In the lab, Ta (P-421m) shows a volume of 18.44 Å³/atom (295 K, diffraction). When face-centered cubic elemental tantalum is calculated with DFT (PBE), the V/N is 18.9 Å3/atom.
We ran DFT (PBEsol) on Heusler MnRh2Ge (space group Fm-3m) and found that its V/N is 13.5 Å3/atom.
When TiTaSiGe (space group Pmmm) (-3% biaxial strain in the (010) plane) is calculated with MACE-MPA-0 (machine-learned potential), the V/N is 15.4 Å3/atom.
Experiment gives GaTe (C2/m) a volume of 29.94 Å³/atom (diffraction). We ran PBE+D3(BJ) on rhombohedral gallium monotelluride (space group R3m) and found that its V/N is 29.8 Å3/atom.
We ran DFT (PBE) on orthorhombic BaSrF4 (space group Pmn21) and found that its V/N is 17.1 Å3/atom.
When trigonal CdZnO2 (space group P3m1) (+1.5% (0001) biaxial strain) is calculated with PET-OMat-S+D3(BJ) (machine-learned potential), the V/N is 14.5 Å3/atom.
We ran DFT (PBEsol) on orthorhombic Pd2NiZn (space group Pmm2) and found that its V/N is 13.3 Å3/atom.
Measurements on As (R-3m) find a volume of 21.53 Å³/atom (diffraction). When simple cubic arsenic is calculated with DFT (PBE), the V/N is 20.5 Å3/atom.
When LiF (Fm-3m) is measured, the volume is 8.17 Å³/atom (diffraction). We ran r2SCAN meta-GGA on LiF (space group Fm-3m) and found that its V/N is 7.9 Å3/atom.
When tetragonal ZrTiS4 (space group P-4m2) is calculated with DFT (PBEsol), the V/N is 18.8 Å3/atom.
Measurements on K3NaCr2O8 (P-3m1) find a volume of 15.97 Å³/atom (diffraction). We ran DFT (PBE) on trigonal K3NaCr2O8 (space group P-3m1) and found that its V/N is 16.7 Å3/atom.
When cubic Sr2AlBiO6 (space group Fm-3m) is calculated with CHGNet 0.3.0 (machine-learned potential), the V/N is 13.1 Å3/atom.
Experiment gives unstrained PVO4 (Cmcm) a volume of 10.65 Å³/atom (diffraction). We ran DFT (PBEsol) on orthorhombic PVO4 (space group Cmcm) (-2.25% (001) biaxial strain) and found that its V/N is 10.4 Å3/atom.
We ran GFN1-xTB (tight binding) on hexagonal W6CdSiSe6 (space group P-6) and found that its V/N is 20.3 Å3/atom.
We ran MACE-MPA-0 (machine-learned potential) on tetragonal LuYTi2O6 (space group P4/mmm) and found that its V/N is 11.7 Å3/atom.
When TiBiFe2O6 (space group R3) (-2% biaxial strain in the (11-20) plane) is calculated with DFT (PBEsol), the V/N is 11.0 Å3/atom.